According to DFT-r2SCAN, CuMgZn2 in I4/mmm, tetragonal has a DOS within ~0.2 eV of EF of 0.227 states/eV per atom, a Fermi-surface average of vF of 11.13 10⁵ m/s, an orientationally averaged unscreened plasma frequency of 7.732 eV, a basal-plane Drude plasma energy ħω_p of 8.165 eV, an intraband plasma frequency ωp (E ∥ c) of 6.785 eV and an orientation-averaged ρλ product of 10.31 10⁻¹⁶ Ω m².

According to AM05, ordered AlSb0.75As0.25 in R-3m, rhombohedral (pressurized to 1.5 GPa) has a DOS within ~0.2 eV of EF of 0.398 states/eV per atom.

At the SCAN level, FeV5 in Cmmm, orthorhombic shows a DOS within ~0.2 eV of EF of 0.929 states/eV per atom.

According to HSEsol, TaNbCu3Al3 in P4mm (-3% biaxial strain in the (001) plane) has a DOS within ~0.2 eV of EF of 0.315 states/eV per atom, a ΔE vs. the undeformed cell of 21.83 meV/atom and an average in-plane stress (tensile positive) of -8.382 GPa.

At the DFT-r2SCAN level, ordered Ba0.75Ca0.25 in P4/mmm, tetragonal (remark: doubtful: the average over energy may be far from the value at the Fermi level itself, and can even change the other way) shows a DOS within ~0.2 eV of EF of 1.446 states/eV per atom.

At the HSE03 level, fluorite-type CoSi2 in Fm-3m shows a DOS within ~0.2 eV of EF of 0.271 states/eV per atom and a Fermi-surface average of vF of 9.397 10⁵ m/s.

At the MGGAC level, Al5Ir in Pmmm, orthorhombic (+0.8% (010) biaxial strain) shows a DOS within ~0.2 eV of EF of 0.335 states/eV per atom.

According to HISS, Si4Ti3W3 in Amm2, orthorhombic has a DOS within ~0.2 eV of EF of 0.416 states/eV per atom.

According to DFT-r2SCAN, D019 Fe3Ga (uniaxially strained by +0.8% along [0001]) has a DOS within ~0.2 eV of EF of 0.564 states/eV per atom, a spin polarization near EF of -32.25 %, a largest atomic spin magnetic moment of 2.627 Bohr magnetons, a ΔE vs. the undeformed cell of 0.689 meV/atom and a uniaxial tensile stress (negative in compression) of 2.167 GPa. In the lab, unstrained Fe3Ga (Fm-3m) shows an ordered moment of 1.7 μB (for Fe).

According to DFT-r2SCAN, ZrSi2CGe2 in Imm2 (remark: doubtful) has a DOS within ~0.2 eV of EF of 0.339 states/eV per atom.

At the DFT (LDA) level, CSi4Sn in Imm2, orthorhombic (pressurized to 4 GPa) shows a DOS within ~0.2 eV of EF of 0.231 states/eV per atom.

According to DFT (LDA), MgZn4Al2 in C2/m (remark: doubtful) has a DOS within ~0.2 eV of EF of 0.315 states/eV per atom.

According to DFT-PBEsol, CdCo2P2 in I4/mmm has a DOS within ~0.2 eV of EF of 0.607 states/eV per atom.

At the DFT-HSE06 level, AlIn2O2Se2 in C2/m, monoclinic shows a DOS within ~0.2 eV of EF of 0.218 states/eV per atom.

According to DFT (LDA), hexagonal iron germanide in P6/mmm, hexagonal has a DOS within ~0.2 eV of EF of 0.914 states/eV per atom, a spin polarization near EF of -65.23 % and a largest atomic spin magnetic moment of 1.197 Bohr magnetons. In the lab, FeGe (P6/mmm) shows an ordered moment of 1.7 μB (for Fe, roughly).

According to DFT-HSE06, LuNi4In in F-43m has a DOS within ~0.2 eV of EF of 0.529 states/eV per atom.

At the DFT-PBEsol level, Au3CaSc2 in P4/mmm, tetragonal (cell parameters taken from CaY2Au3) shows a DOS within ~0.2 eV of EF of 0.749 states/eV per atom, a basal-plane Drude plasma energy ħω_p of 4.927 eV and an in-plane ρλ product of 11.24 10⁻¹⁶ Ω m².

According to DFT (LDA), C3GeSi4 in Pmm2, orthorhombic (pressurized to 12 GPa) has a DOS within ~0.2 eV of EF of 0.098 states/eV per atom.

At the MS2 level, Al2GaN2P in P3m1, trigonal shows a DOS within ~0.2 eV of EF of 0.085 states/eV per atom.

According to rSCAN, ordered PtS0.5Se1.5 in Cm, monoclinic (pressurized to 4 GPa) has a DOS within ~0.2 eV of EF of 0.182 states/eV per atom.

At the MS-PBEl level, orthorhombic nickel monosilicide in Pnma, orthorhombic (-1% (100) biaxial strain) shows a DOS within ~0.2 eV of EF of 0.228 states/eV per atom, a ΔE vs. the undeformed cell of 2.342 meV/atom and an average in-plane stress (tensile positive) of -3.264 GPa.

At the DFT-HSE06 level, CuMnZn6 in P4/mmm, tetragonal shows a DOS within ~0.2 eV of EF of 0.224 states/eV per atom, a spin polarization near EF of -14.66 % and a largest atomic spin magnetic moment of 4.201 Bohr magnetons.

At the DFT-PBEsol level, orthorhombic platinum silicide in Pnma, orthorhombic ([010], [100] shear strain component = +2.25%) shows a DOS within ~0.2 eV of EF of 0.236 states/eV per atom, a ΔE vs. the undeformed cell of 1.433 meV/atom and a shearing stress of 1.345 GPa.

At the DFT-PBEsol level, Cu4HfPd in F-43m, cubic shows a DOS within ~0.2 eV of EF of 0.458 states/eV per atom, a modulus of rigidity (Hill average) of 71.27 GPa, a Hill Young's modulus EH of 188.9 GPa, an elastic stiffness constant C11 of 278.8 GPa, an elastic stiffness constant C12 of 130.8 GPa and an elastic stiffness constant C44 of 69.50 GPa.

According to r2SCAN+rVV10, CoIn2 in P4/mmm, tetragonal has a DOS within ~0.2 eV of EF of 0.625 states/eV per atom and a Fermi-surface average of vF of 5.154 10⁵ m/s.

At the rev-vdW-DF2 level, Ni2RhSc3 in P4/mmm, tetragonal shows a DOS within ~0.2 eV of EF of 0.594 states/eV per atom.

At the rVV10 level, GeIn2Te4 in R-3m, rhombohedral shows a DOS within ~0.2 eV of EF of 0.314 states/eV per atom, a modulus of rigidity (Hill average) of 11.38 GPa, a Hill Young's modulus EH of 30.70 GPa, an elastic stiffness constant C11 of 63.14 GPa, an elastic stiffness constant C12 of 28.62 GPa and an elastic stiffness constant C13 of 24.28 GPa.

According to optB88-vdW, rhombohedral Sb in R-3m (+3.38% shear strain between [1-100] and [0001]) has a DOS within ~0.2 eV of EF of 0.067 states/eV per atom, a ΔE vs. the undeformed cell of 3.113 meV/atom and a shearing stress of 0.928 GPa.

At the DFT-HSE06 level, TaAl2 in P6/mmm shows a DOS within ~0.2 eV of EF of 0.546 states/eV per atom and a Fermi-surface average of vF of 4.581 10⁵ m/s.

According to optB88-vdW, Sc2FePd in P4/mmm has a DOS within ~0.2 eV of EF of 0.355 states/eV per atom and a Fermi-surface average of vF of 4.482 10⁵ m/s.

At the DFT (LDA) level, CoGe2Zr in P4/nmm, tetragonal shows a DOS within ~0.2 eV of EF of 0.547 states/eV per atom.

At the HSE12s level, RhW4 in R-3m, rhombohedral shows a DOS within ~0.2 eV of EF of 0.980 states/eV per atom.